DFT results

HISS predicts that a sheet of VSnS4 [P2/c] (2 layers) has a total magnetic moment per atom of 0.17 Bohr magnetons per atom.

HSEsol predicts that Fe at the Pt position in orthorhombic TaPt [Pmma, #51] (1 of 16 replaced) has an electronic DOS in a window of about ±0.4 eV centered on the Fermi energy of 0.582 states/eV per atom.

PET-MAD-S 1.6 (machine-learned potential) predicts that BaCu2Se2 [P-3m1] has a V/N of 22.7 Å3/atom. In experiments on BaCu2Se2 (Pnma), the volume is 21.75 Å³/atom (diffraction).

HISS predicts that Pb at the As position (5-fold site) in tetragonal LaIrPdAs2 [P4/nmm, #129] (1 of 16 replaced) (remark: doubtful: the differences between the cells may be largely numerical noise or rounding) has an electronic DOS in a window of about ±0.4 eV centered on the Fermi energy of 0.310 states/eV per atom.

PET-OMat-S (machine-learned potential) predicts that monoclinic LiHfZrN3 [C2/m, #12] has a transverse sound velocity vt of the polycrystalline aggregate of 3.065 km s⁻¹ and an elastic Debye temperature θD of 446.3 K.

r²SCAN predicts that monoclinic K3Ba6BiSb2O3 [C2/m, #12] has a V/N of 31.0 Å3/atom.

HSE06 gives Bi at the Te position (site 1 of 7) in triclinic Cd6HgTe7 [P1, #1] (1 of 14 replaced) a theoretical largest gap near EF of 0.758 eV and a theoretical energy separation between the highest filled and lowest empty states of 0.000 eV.

mBEEF gives a neutral Al antisite on the Ru site (next to 8 Al, 1 Co and 5 Ru) in tetragonal Ru2CoCu2Al5 [P4mm, #99] (cell size N_atoms = 40) an electronic DOS in a window of about ±0.4 eV centered on the Fermi energy of 0.234 states/eV per atom, a spin polarisation near the Fermi level of 9.30 %, a net spin magnetic moment per cell of 1.999 Bohr magnetons and a maximum local spin moment of 0.848 Bohr magnetons.

HSE06 gives the (0 0 1) surface plane of monoclinic CuSnBiSe3 [P2_1/m, #11] (film thickness 8.8 Å) an average nearest-neighbor distance of 2.616 Å, a distance between the top and bottom atomic planes of the slab of 6.566 Å and a shortest interatomic contact of 2.491 Å.

HSE06 predicts that monoclinic Ba2SrCaTe4 [P2/m, #10] has a theoretical energy band gap of 2.28 eV.

LDA predicts that the (11-20) surface plane of hexagonal ScSH [P-6m2, #187] (film thickness 8.7 Å) has a theoretical minimum direct energy gap of 1.391 eV.

r²SCAN gives the (1 0 0) surface plane of orthorhombic BaCoSi2 [Pmmn, #59] (film thickness 7.7 Å) a surface energy per unit area of 1.08 J/m2.